Calculated properties

Calculations on tetragonal Pb₃Ti₂SnO₉ (space group P4/mmm, tetragonal) (under 12 GPa pressure) with PBEsol yield a V/N of 11.9 Å³ per atom.
Calculations on monoclinic Pt₃PdGe₄ (space group Pm, monoclinic) (-2% [010] uniaxial strain) with PET-OMAD-S (machine-learned potential) yield a V/N of 16.0 Å³ per atom.
With PET-OMat-S (machine-learned potential), we obtain for a two-dimensional crystal of ordered InTe₀.₅Se₀.₅ (remark: without LO-TO splitting) an ω_max(Γ) of 202 cm-1.
With PBEsol0, we obtain for tetragonal ordered AgCl₀.₈Br₀.₂ (space group I4/mmm, tetragonal) a calculated VBM–CBM gap of 2.46 eV.
Calculations on hexagonal BiVC₂ (space group P6₃mc, hexagonal) with SevenNet-0+D3(BJ) (machine-learned potential) (remark: doubtful: it relaxed to a cell whose proportions differ from the given one's by over 8%; without LO-TO splitting) yield an ω_max(Γ) of 818 cm-1.
With PBE, we obtain for orthorhombic Ba₂Sr₂MoRuO₈ (space group Amm2, orthorhombic) ((001)-plane biaxial strain: +1%) a calculated VBM–CBM gap of 0.24 eV.
Calculations on MgGeN2 (space group R3m) with r2SCAN yield a V/N of 11.9 Å³ per atom.
With PET-OMat-S (machine-learned potential), we obtain for monoclinic Pd₂Au₃Bi₂Si₃ (space group P2/m, monoclinic) (remark: doubtful: it relaxed to a cell whose proportions differ from the given one's by over 8%) a V/N of 20.0 Å³ per atom.
With r2SCAN, we obtain for tetragonal V₃BiO₄F₆ (space group I4/mmm, tetragonal) a net spin moment of 0.00 μB/atom.
Calculations on rhombohedral InAlB₂P₄ (space group R3m, rhombohedral) with PET-MAD-S 1.6 (machine-learned potential) yield a bulk modulus B0 of 98 GPa.
Calculations on tetragonal ordered RuGe₀.₅Si₀.₅ (space group P4/mmm, tetragonal) with PBE yield a V/N of 13.4 Å³ per atom.
Calculations on tetragonal W₄Ag (space group I4/mmm, tetragonal) with SevenNet-l3i5 (machine-learned potential) (remark: doubtful: it relaxed to a cell whose proportions differ from the given one's by over 8%) yield a V/N of 16.9 Å³ per atom.
Calculations on tetragonal LaTiAl₂O₆ (space group P4/nbm, tetragonal) with MACE-MPA-0 (machine-learned potential) yield a V/N of 10.4 Å³ per atom.
Calculations on zircon-type LuPO₄ (space group I4₁/amd, tetragonal) with PBEsol yield a V/N of 11.5 Å³ per atom. As measured, it has a volume of 11.40 Å³/atom (diffraction).
Calculations on trigonal ordered SnS₁.₅Se₀.₅ (space group P3m1, trigonal) ((0001)-plane biaxial strain: -0.5%) with optB88-vdW yield a directional harmonic mean hole mass ⟨1/mh*⟩⁻¹ of 0.689 m_e, a strain energy Es of 0.488 meV atom⁻¹ and a mean in-plane stress (negative in compression) of -0.643 GPa.
Calculations on InBNP (space group Cm) with PBE+D3(BJ) yield an average of the 2 shortest interatomic distances from the P site of 1.790 Å.
With PBE, we obtain for vacancy-ordered double perovskite Rb2PdCl6 (space group Fm-3m) a V/N of 29.3 Å³ per atom. Experimentally, it has a volume of 27.69 Å³/atom (diffraction).
With PBEsol, we obtain for a two-dimensional crystal of Sb₄S₃SeTe₂ (+4% uniaxial strain along the shortest lattice vector, other dimensions fixed) (remark: doubtful) a valence band maximum below the vacuum level of 5.36 eV.
Calculations on SbZn3 (space group Pm-3m) with PBEsol yield a D(E) averaged from about 0.2 eV below to about 0.2 eV above EF of 0.333 states/eV per atom, an average electron speed at the Fermi level of 12.08 10⁵ m/s, an elastic tensor component C11 of 65.73 GPa, an elastic tensor component C12 of 76.30 GPa and an elastic tensor component C44 of -3.34 GPa.
Calculations on hexagonal ordered W₀.₅Mo₀.₅Se₂ (space group P6̄m2, hexagonal) ((0001)-plane biaxial strain: +2%) with GFN1-xTB (tight binding) yield a directional harmonic mean hole mass ⟨1/mh*⟩⁻¹ of 0.600 m_e, a strain energy Es of 8.254 meV atom⁻¹ and a mean in-plane stress (negative in compression) of 3.310 GPa.
Calculations on α-NaFeO2-type SrHfN₂ with LDA yield an a-axis length of 3.292 Å, a unit cell dimension c of 17.47 Å, a ρ_calc of 8.935 g/cm^3 and an average distance from each atom to its closest neighbor of 2.315 Å. In the lab, it shows a = 3.345, c = 17.678 Å (powder X-ray diffraction).
Calculations on full-Heusler VCo₂Si with AM05 yield a calculated VBM–CBM gap of 0.00 eV.
Calculations on WC-type NbN (-1% [0001] uniaxial strain) with WC yield a D(E) averaged from about 0.2 eV below to about 0.2 eV above EF of 0.126 states/eV per atom.
Calculations on rhombohedral ordered Ga₁.₅Al₀.₅O₃ (space group R3, rhombohedral) with HSEsol yield a calculated VBM–CBM gap of 4.70 eV. In the lab, Ga1.5Al0.5O3 (alloy, monoclinic beta, C2/m) shows a band gap of 5.15 eV (film, XPS energy loss onset).
Calculations on trigonal Ge₃C (space group P3m1, trigonal) with PBEsol yield a bulk modulus B0 of 87 GPa.
With LDA, we obtain for PbTiCSn (space group Pmm2) (remark: doubtful) an average electron speed at the Fermi level of 3.949 10⁵ m/s.
Calculations on orthorhombic AgCuSn₈ (space group C222, orthorhombic) with PBE yield a D(E) averaged from about 0.2 eV below to about 0.2 eV above EF of 0.469 states/eV per atom.
Calculations on monoclinic TiGe₃O₈ (space group C2/m, monoclinic) (in the SnGe₃O₈ lattice) with rev-vdW-DF2 yield a directional harmonic mean hole mass ⟨1/mh*⟩⁻¹ of 1.585 m_e.
Calculations on orthorhombic Al₄HfTiO₁₀ (space group Amm2, orthorhombic) (+2.4% biaxial strain in (001), no Poisson relaxation) with PBEsol yield a calculated direct gap Eg,dir of 3.238 eV.
Calculations on orthorhombic MgNb₂O₅ (space group Cmcm, orthorhombic) with SevenNet-l3i5 (machine-learned potential) yield a V/N of 12.7 Å³ per atom.
With PBEsol, we obtain for Mg2TiGeO6 (space group R3) (-1.6% uniaxial strain along [0001]) an a-axis length of 5.032 Å, a unit cell dimension c of 13.54 Å, a ρ_calc of 4.446 g/cm^3, an average distance from each atom to its closest neighbor of 1.901 Å, a shortest Ge nearest-neighbour distance of 1.852 Å and a longest Ge–X distance (X = first-shell neighbor) of 1.988 Å.
Calculations on tetragonal Cu₄GaNbO₈ (space group I4̄m2, tetragonal) with PET-OMat-S (machine-learned potential) yield a bulk modulus B0 of 70 GPa.